Simulation summary

spinel Cr₂S₄Zn / PBE0 / volume: 17.9 Å³ per atom [lab value: volume = 17.78 Å³/atom (diffraction)]
CdI2-type Te₂Ti / B3LYP (remark: it relaxed far from the starting structure) / volume: 42.6 Å³ per atom [lab value: volume = 26.76 Å³/atom (diffraction)]